DFT results

Calculations on Hf2V3Mn [R-3m] with optPBE-vdW yield a density of states within about 0.2 eV of the Fermi energy of 1.300 states/eV per atom. With DFT-PBEsol, we obtain for monoclinic Ir₄Mg₄AlB [#12] an atomic volume of 15.6 Å³/atom. With DFT (r2SCAN), we obtain for YNiRh [P-6m2] a formation energy from the elements of -0.55 eV/atom. Calculations on hexagonal PuCl₃ [#176] ((0001) plane strained biaxially by +4.5%, remaining dimensions unchanged) with PBEsol+SOC yield a largest single-site spin moment (m_max) of 4.658 Bohr magnetons and a maximum absolute m_orb over all atomic sites of 3.467 Bohr magnetons. Calculations on BaZn2Sb [P4mm] with SCAN+rVV10 yield a theoretical band-gap energy of 0.00 eV. Calculations on rhombohedral AlGaN₂ [#166] with PET-OMat-S (machine-learned potential) yield an atomic volume of 9.1 Å³/atom. With PET-OMat-S (machine-learned potential), we obtain for tetragonal Pd₄PtAg₄ [#139] (under uniaxial strain of +1% in the [001] direction) an atomic volume of 16.3 Å³/atom. Calculations on tetragonal HfTiMnRh [#99] with DFT (r2SCAN) yield a cell length a of 3.102 angstrom, a lattice constant c of 6.249 angstrom, a density of 10.61 g/cc and an average nearest-neighbor distance ⟨dNN⟩ of 2.648 angstrom. With DFT-PBEsol, we obtain for monoclinic In₆BiSbTe₄ [#12] an atomic volume of 28.9 Å³/atom. With optB88-vdW, we obtain for tetragonal Li₂CdGeSe₄ [#121] an atomic volume of 22.6 Å³/atom. With SevenNet-0 (machine-learned potential), we obtain for orthorhombic Mg₃ZnO₂S₂ [#25] an atomic volume of 14.4 Å³/atom. With MACE-MPA-0 (machine-learned potential), we obtain for AlB2-type VB₂ (under uniaxial strain of -1.5% in the [0001] direction) an atomic volume of 7.8 Å³/atom. Measurements on unstrained VB2 (P6/mmm) find a volume of 7.82 Å³/atom (diffraction).